Calculated properties

We ran DFT-r2SCAN on Hf2SnGeO8 in Cmmm (-0.75% biaxial strain in the (010) plane) and found that its mean atomic volume is 11 Å³ per atom.
When Sr2CuCl4I2 in I4/mmm (at 1.5 GPa) is calculated with DFT (LDA), the mean atomic volume is 28 Å³ per atom.
We ran DFT-PBEsol on Ba₃B₂N₄ in P2₁2₁2₁ and found that its mean atomic volume is 19 Å³ per atom. When it is measured, the volume is 19.25 Å³/atom (diffraction).
When ordered W₀.₇₅Mo₀.₂₅S₂ in Imm2 (uniaxial strain ε = -1.5% along [100]) is calculated with PET-MAD-S 1.6+D3(BJ) (machine-learned potential), the mean atomic volume is 18 Å³ per atom.
When IrPtCu₉Al in Imm2 is calculated with MACE-MPA-0 (machine-learned potential), the mean atomic volume is 13 Å³ per atom.
When Sc₂InN₃ in P4/mmm (uniaxial strain ε = +4.5% along [001]) is calculated with DFT-r2SCAN, the mean atomic volume is 12 Å³ per atom.
When AuCu₂I₃ in P3m1 (uniaxial strain ε = +1.2% along [112̄0]) is calculated with PET-OMat-S (machine-learned potential), the mean atomic volume is 30 Å³ per atom.
We ran GFN1-xTB (tight binding) on CoIrNi₂Si₄ in Pm (remark: doubtful: it relaxed to a cell whose proportions differ from the given one's by over 8%) and found that its mean atomic volume is 14 Å³ per atom.
We ran DFT-PBEsol on SrTiO₃ in P4mm and found that its mean atomic volume is 12 Å³ per atom. When SrTiO3 (Pm-3m) is measured, the volume is 11.91 Å³/atom (diffraction).
We ran PBE+D3(BJ) on V₂SSe₂ in P3̄m1 (at a pressure of 3 GPa) and found that its mean atomic volume is 18 Å³ per atom.
We ran DFT-PBEsol on Al₂Ga₂NP₃ in R3m (at a pressure of 6 GPa) and found that its mean atomic volume is 17 Å³ per atom.
When InSbSTe₂ in R3m is calculated with SevenNet-0+D3(BJ) (machine-learned potential), the mean atomic volume is 28 Å³ per atom.
When Sn2GeSi7 in R3m (+3% biaxial strain in the (0001) plane) is calculated with rev-vdW-DF2, the mean atomic volume is 25 Å³ per atom.
We ran DFT-PBE on YTaP₂Cl₂ in R3̄m and found that its mean atomic volume is 22 Å³ per atom.
We ran SevenNet-l3i5 (machine-learned potential) on layered hexagonal AlN (biaxially strained by +1.5% in the (101̄0) plane) and found that its mean atomic volume is 10 Å³ per atom. Experiment gives unstrained AlN (P63mc) a volume of 10.43 Å³/atom (diffraction).
We ran EAM (force field) on TaMo in Cmmm (biaxially strained by +2.25% in the (100) plane) and found that its mean atomic volume is 17 Å³ per atom.
When GaAlP2 in P-4m2 is calculated with GFN1-xTB (tight binding), the mean atomic volume is 22 Å³ per atom.
When In₂AlBN₄ in Pm is calculated with SevenNet-l3i5 (machine-learned potential), the mean atomic volume is 12 Å³ per atom.
We ran DFT-PBE on LaVO3 in Pnma (no spin) and found that its mean atomic volume is 12 Å³ per atom. Measurements on LaVO3 (Pnma) find a volume of 12.08 Å³/atom (diffraction).
When Ba₅V₄AgO₁₅ in R3̄m is calculated with PBE+U, the mean atomic volume is 14 Å³ per atom.
When In₅GaN₆ in P31m is calculated with r²SCAN+D3(BJ)-ATM, the mean atomic volume is 15 Å³ per atom.
When ordered CdS₀.₇₅Se₀.₂₅ in P3m1 is calculated with DFT-PBE, the mean atomic volume is 27 Å³ per atom.
When BiSbSeTe₂ in Cm (uniaxial strain ε = -2.4% along [100]) is calculated with r²SCAN+D3(BJ), the mean atomic volume is 32 Å³ per atom.
We ran DFT-PBE on HfSi₃C₂Ge₂ in Pm and found that its mean atomic volume is 15 Å³ per atom.